Simulation summary

compound	space group	case	functional	remark	result	experiment
(10-17)-oriented rhombohedral Cs4ZnP2 surface	R-3m	-	r2SCAN	-	γ_surf 0.2 J/m²	-
tetragonal AlIr2O6	P4_2/mnm	-	r2SCAN	-	ρ_calc 9.33 g cm⁻³; decomposition energy ΔEd (compound minus competing phases) -9 meV atom⁻¹; cohesive energy 5.45 eV/atom; DOS(EF) 0.35 per eV per atom	-
SrSm2S2F4	I4/mmm	-	G₀W₀@r2SCAN	4f levels left out	theoretical G0W0 band gap 3.48 eV	-
tetragonal Sr2MnSbO6	I4/m	-	r2SCAN+U	-	G 78 GPa; Young modulus 200 GPa	-
hexagonal pentaniobium trisilicide (Nb5Si3)	P6_3/mcm	(10-11) face	r2SCAN	-	γ_surf 2.4 J/m²	-
tetragonal HgInAlSe4	I-4	-	r2SCAN+rVV10	-	formation energy per atom -0.7 eV/atom	-
orthorhombic Cu2MgSiS4	Pmn2_1	-	r2SCAN	-	G 31 GPa; Young modulus 83 GPa	-
CoHF3	P21/c	-	HSE06	-	theoretical Eg 5.0 eV	-
KNd2NbO6	P21/c	-	HSE06	4f levels left out	theoretical Eg 5.2 eV	-
triclinic Ga14AlWO24	P1	-	r2SCAN	the magnetic order is undecided	magnetization M 0.0 μB per atom	-
beta-arsenic tritelluride	R-3m	-	r2SCAN+rVV10	-	atomic volume 28 Å^3/atom	As2Te3 (C2/m): volume = 28.35 Å³/atom (300 K, diffraction)
monoclinic erbium nickelate (ErNiO3)	P2_1/c	-	r2SCAN+U	-	formation energy per atom -2.6 eV/atom	-
monoclinic potassium triniobate (KNb3O8)	P2_1/m	-	DD-RSH-CAM with spin-orbit coupling	-	theoretical excess of the smallest direct bandgap over the fundamental bandgap at the DD-RSH-CAM level 0.07 eV	-
monoclinic Gd4C2I5	C2/m	-	r2SCAN+rVV10	-	ρ_calc 6.71 g cm⁻³; decomposition energy ΔEd (compound minus competing phases) 3 meV atom⁻¹; cohesive energy 4.89 eV/atom; DOS(EF) 0.12 per eV per atom	-
CaPt2Zn4	P42/mnm	-	r2SCAN	-	atomic volume 17 Å^3/atom	-
tetragonal As2O2Te	I4/mmm	-	r2SCAN+rVV10	-	atomic volume 16 Å^3/atom	-
monoclinic Hf6IrMo11O48	Cm	-	r2SCAN+rVV10	-	formation energy per atom -2.4 eV/atom	-
tetragonal CsKS	P4/nmm	-	HSE06	-	theoretical Eg 3.4 eV	-
(100)-oriented pyrite-type magnesium ditelluride surface	Pa-3	-	band alignment in G0W0 (on r2SCAN's bands)	-	IP (G0W0) 6.12 eV; E_vac − E_CBM (G0W0, most stable face) 3.98 eV	-
(20-25)-oriented rhombohedral Zr2NiAl3 surface	R-3m	-	r2SCAN	-	γ_surf 2.1 J/m²	-
tetragonal Ag2MgGeO4	I-4	interstitial Fe atom	the study of a defect (r2SCAN, against HSE06's band edges)	-	mid-gap defect formation energy in the most favourable chemical-potential limit 3.81 eV; energy to form the interstitial from its elemental reservoir at a mid-gap Fermi level 0.07 eV	-
triclinic Li9Mn7O16	P-1	-	r2SCAN+U	-	formation energy per atom -2.2 eV/atom	-
(001)-oriented tetragonal ZrTiAs surface	I4/mmm	-	r2SCAN+rVV10	-	γ_surf 2.1 J/m²	-
orthorhombic TaNb4C5	Immm	-	r2SCAN	-	atomic volume 11 Å^3/atom	-